Na3PAs2Br2 (Fmm2) by PBE+D4 -> mh* (harmonic average over directions) 0.618 m0
ordered Cs0.5Rb0.5SnBr3 (P4/mmm) by LAK -> formation energy -1.45 eV atom⁻¹
ordered In0.125Ga0.75Al0.125N (P-42m) by PBE -> cell length a 4.593 Å, c-axis length 9.169 Å, calculated density 5.771 g/cm3, average nearest-neighbor distance 1.964 Å, minimum distance from N to its nearest neighbors 1.909 Å, longest N–neighbour distance in the first coordination sphere 2.134 Å
1T-TiTe2 (P-3m1) by r²SCAN+rVV10 -> volume 27.4 Å^3/atom [experimental value: volume 26.76 Å³/atom (diffraction)]
ordered Ge0.5Si0.5AsCl (Pmm2) by r²SCAN+rVV10 (remark: doubtful) -> mean density of states in a window of roughly ±0.2 eV centred on EF 0.354 states/eV per atom
VTa3O8 (P2/m), biaxially strained by +1% in the (001) plane by r²SCAN (remark: doubtful) -> volume 11.7 Å^3/atom
MgZnGe2O4 (Cm) by PBEsol -> mh* (harmonic average over directions) 0.794 m0, total energy minus that of the Pm configuration in which 50% of pairs are unlike -23.12 meV per atom
ordered In0.5Ga0.5S0.5Te0.5 (Pm) by r²SCAN (remark: doubtful: it includes the strain energy of another functional's geometry) -> formation energy -0.51 eV atom⁻¹